Task: estimate the r2SCAN+D3(BJ) result for a freestanding sheet of In2SeS (remark: doubtful: it includes the strain energy of another functional's geometry).
Answer: heat of formation -0.64 eV/atom

Task: estimate the PET-OMat-S (machine-learned potential) result for Pd4SiGe3 (Pm).
Answer: heat of formation -0.46 eV/atom

Q: What does DFT (PBEsol) give for ScVAl2Sb2 (F222)?
A: The heat of formation is -0.21 eV/atom.

Q: What does MACE-MPA-0+D3(BJ) (machine-learned potential) give for cubic Ag2O (Pn-3m)?
A: The heat of formation is -0.10 eV/atom.
Experimentally, it has a formation enthalpy of -31 kJ/mol (298 K, Kubaschewski thermochemical tables).

Task: estimate the DFT (r2SCAN) result for Cu2NiSn (Cmcm) (remark: doubtful: it includes the strain energy of another functional's geometry).
Answer: heat of formation -0.03 eV/atom
In experiments on Cu2NiSn (alloy, Fm-3m), the formation enthalpy is -56.39 kJ/mol (298 K, tin solution drop calorimetry).

Task: estimate the DFT (PBE) result for HgZnTe2 (P3m1) (remark: doubtful: it includes the strain energy of another functional's geometry).
Answer: heat of formation -0.29 eV/atom

Task: estimate the DFT (PBEsol) result for SrTl2 (P63/mmc).
Answer: heat of formation -0.40 eV/atom

Task: estimate the DFT (PBEsol) result for LiGaO2 (P3m1).
Answer: heat of formation -1.92 eV/atom

Task: estimate the SevenNet-l3i5 (machine-learned potential) result for Co2Ni2Si3Ge (Pm) (superlattice with a 1 + 1 repeat).
Answer: heat of formation -0.46 eV/atom

Task: estimate the DFT (r2SCAN) result for Ag2AlInTe4 (I-4) (superlattice with a 1 + 1 repeat).
Answer: heat of formation -0.41 eV/atom

Task: estimate the MACE-MPA-0 (machine-learned potential) result for InAl2N2Sb (Imm2).
Answer: heat of formation -0.58 eV/atom

Q: What does DFT (r2SCAN) give for MgCdZn2S3Te (Pmm2) (superlattice with a 1 + 1 repeat) (remark: doubtful: it includes the strain energy of another functional's geometry)?
A: The heat of formation is -0.96 eV/atom.

Task: estimate the PBE+D3(BJ) result for Cd4Zn2Se3S3 (Pm) (1 + 1 superlattice) (remark: doubtful: it includes the strain energy of another functional's geometry).
Answer: heat of formation -0.63 eV/atom

Q: What does PET-OMat-S (machine-learned potential) give for In3NPAs (P3m1)?
A: The heat of formation is 0.03 eV/atom.

Task: estimate the DFT (PBE) result for NaLaTiSnO6 (P4/mmm) (2 + 2 superlattice) (remark: doubtful: it includes the strain energy of another functional's geometry).
Answer: heat of formation -2.52 eV/atom

Q: What does DFT (PBEsol) give for CoPdNi2Ge2Si2 (Pm) (superlattice with a 2 + 2 repeat)?
A: The heat of formation is -0.49 eV/atom.

Q: What does SCAN give for Sn2Si2CGe3 (Pmm2)?
A: The heat of formation is 0.28 eV/atom.

Q: What does DFT (PBEsol) give for TiVGe2 (Immm)?
A: The heat of formation is -0.36 eV/atom.

Q: What does DFT (PBEsol) give for α2-trititanium aluminide?
A: The heat of formation is -0.29 eV/atom.
In the lab, it shows a formation enthalpy of -96 kJ/mol.

Task: estimate the MACE-MPA-0 (machine-learned potential) result for KNaAu2 (P4/mmm).
Answer: heat of formation -0.28 eV/atom

Q: What does DFT (PBE) give for hafnium orthosilicate (P21/c)?
A: The heat of formation is -2.86 eV/atom.
Experimentally, HfSiO4 (hafnon (zircon structure), I41/amd) has a formation enthalpy of -2050.6 kJ/mol (298 K, drop solution calorimetry).

Q: What does DFT (PBEsol) give for defect chalcopyrite mercury thiogallate?
A: The heat of formation is -0.58 eV/atom.

Q: What does DFT (r2SCAN) give for CsCl-type LiAg (Pm-3m)?
A: The heat of formation is -0.16 eV/atom.

Task: estimate the WC result for ZrTiSi2N4O2 (P1) (2 + 2 superlattice).
Answer: heat of formation -1.90 eV/atom